Calculated properties

Al2Ge4O11 (space group P-1) by r2SCAN+D3(BJ) → theoretical lowest direct band-gap energy E_dir 2.891 eV
SrTiO3 (space group Amm2) by HSEsol → theoretical lowest direct band-gap energy E_dir 3.959 eV; vs observed: SrTiO3 (cubic perovskite): smallest direct gap 3.75 eV (Γ-Γ)
K2MnPI (space group Ima2), (110)-layered antiferromagnetic order by DFT-PBE → theoretical lowest direct band-gap energy E_dir 0.983 eV
CaCdZnO3 (space group P3m1) by DFT-PBEsol → theoretical lowest direct band-gap energy E_dir 0.578 eV
Bi2O2Se (space group I4/mmm) by PBE+D3(BJ) → theoretical lowest direct band-gap energy E_dir 1.303 eV
CdZn3Te4 (space group Cm) by PBE0@PBE → theoretical lowest direct band-gap energy E_dir 2.566 eV
In2GaYN4 (space group P3m1) by LAK → theoretical lowest direct band-gap energy E_dir 1.051 eV
NaAuC2N2 (space group R-3), +1% biaxial strain in the (0001) plane, other dimensions held by HSE06@PBE → theoretical lowest direct band-gap energy E_dir 2.186 eV
Cu4ClI3 (space group Cm) by GLLB-SC → theoretical lowest direct band-gap energy E_dir 2.193 eV
Tl2SiF6 (space group Fm-3m) by PBE0@PBE → theoretical lowest direct band-gap energy E_dir 6.752 eV
zinc-blende GaN (space group F-43m), +3% uniaxial strain along [111] by HSE06@PBE → theoretical lowest direct band-gap energy E_dir 2.490 eV; vs observed: unstrained GaN (zincblende, F-43m): band gap 3.24 eV (300 K, direct)
GeS, 2D sheet, constrained to the GeSe lattice by WC → theoretical lowest direct band-gap energy E_dir 1.769 eV
Sc2InGaO6 (space group R3), uniaxial strain ∥ [11-20]: -2.25%, transverse dimensions constant by DFT-PBEsol → theoretical lowest direct band-gap energy E_dir 3.269 eV
BaPbZr2O6 (space group P4/mmm) by HSE06@PBE → theoretical lowest direct band-gap energy E_dir 4.864 eV
CdZnSe2 (space group P-4m2) by DFT-r2SCAN → theoretical lowest direct band-gap energy E_dir 1.304 eV; vs observed: CdZnSe2 (alloy, F-43m): band gap 2.1 eV (experimental value quoted from Adachi's 2009 compilation)
NbS2Cl2 (space group C2/m), uniaxially strained by -0.8% along [100] by HSE06@PBE → theoretical lowest direct band-gap energy E_dir 2.329 eV